Simulation summary

r2SCAN predicts that orthorhombic Ag2SO4 has an E_form of -1.0 eV atom⁻¹. When it is measured, the formation enthalpy is -716 kJ/mol (298.15 K, evaluated thermochemical table). vdW-DF-cx gives hexagonal PtPb an E_form of -0.2 eV atom⁻¹. In experiments on it, the formation enthalpy is -69 kJ/mol (give or take 0.034, by direct synthesis calorimetry). r2SCAN0 predicts that BeAl6O10 (P2_1/c) has an E_form of -3.4 eV atom⁻¹. In the lab, BeAl6O10 (phase not stated) shows a formation enthalpy of -1342.6 kcal/mol (298 K). BEEF-vdW gives MnV2O4 (Fd-3m) an E_form of -2.1 eV atom⁻¹. r2SCAN+rVV10, corrected for spin-orbit coupling predicts that CaBi2 (Cmcm) has an E_form of -0.6 eV atom⁻¹. r2SCAN+D4 gives beta-Cs2SO4 an E_form of -2.1 eV atom⁻¹. As measured, Cs2SO4 (Pnma) has a formation enthalpy of -1444.3 kJ/mol (orthorhombic, 298 K). vdW-DF2 predicts that MnP-type IrSi (Pnma) has an E_form of -0.5 eV atom⁻¹. In the lab, it shows a formation enthalpy of -134 kJ/mol (298 K). r2SCAN0 predicts that B2 LaAg has an E_form of -0.3 eV atom⁻¹. PBE+U predicts that sursassite Mn2Al3Si3O11(OH)3 has an E_form of -2.7 eV atom⁻¹. revPBE+D3 gives Fe2Mo3O8 (P6_3mc) (remark: D3 may have made this false) an E_form of -1.6 eV atom⁻¹. vdW-DF2 gives MgCu2-type ZrV2 an E_form of 0.0 eV atom⁻¹. PBE0 gives Bi3O4Cl (C2/c) an E_form of -1.2 eV atom⁻¹. MACE-MPA-0 (a learned potential that was trained on PBE), at its own relaxed structure and not DFT's gives Ru3Sn7 (Im-3m) an E_form of -0.2 eV atom⁻¹. PBE predicts that Bi6Cu3S10I (Pnma) has an E_form of -0.3 eV atom⁻¹. HSE06, corrected for spin-orbit coupling gives Cs2HgSn3Se8 (P212121) an E_form of -0.7 eV atom⁻¹. r2SCAN predicts that Re2O7 (P2_12_12_1) has an E_form of -1.6 eV atom⁻¹. When it is measured, the formation enthalpy is -297 kcal/mol (298 K). PBE predicts that K2B4O7 (P-1) has an E_form of -2.4 eV atom⁻¹. When K2B4O7 (phase not stated) is measured, the formation enthalpy is -796.9 kcal/mol (polycrystal, 298 K, solution calorimetry). HSEsol predicts that niningerite (MgS) has an E_form of -1.6 eV atom⁻¹. In the lab, MgS (Fm-3m) shows a formation enthalpy of -346 kJ/mol (298.15 K). PBE predicts that A15 Nb3Ge has an E_form of -0.3 eV atom⁻¹. BLYP predicts that B2 HfRu has an E_form of -0.8 eV atom⁻¹. Measurements on HfRu (Pm-3m) find a formation enthalpy of -0.9514 eV/atom (calorimetry). PET-OMATPES (a learned potential that was trained on r2SCAN), at its own relaxed structure and not DFT's predicts that YGa (Cmcm) has an E_form of -0.8 eV atom⁻¹. In the lab, YGa (Cmcm) shows a formation enthalpy of -140 kJ/mol, or -0.74 eV/atom (powder, high-temperature direct synthesis calorimetry). rev-vdW-DF2 predicts that sillenite-type Bi12SiO20 has an E_form of -1.5 eV atom⁻¹. r2SCAN+rVV10 predicts that YBCO (Ba2YCu3O7) has an E_form of -2.1 eV atom⁻¹. As measured, it has a formation enthalpy of -2660 kJ/mol, or -2.12 eV/atom (solution calorimetry). PET-OMat (a learned potential that was trained on PBE), at its own relaxed structure and not DFT's predicts that α-Ta5Si3 (I4/mcm) has an E_form of -0.6 eV atom⁻¹. Measurements on Ta5Si3 (I4/mcm) find a formation enthalpy of -335 kJ/mol (298 K).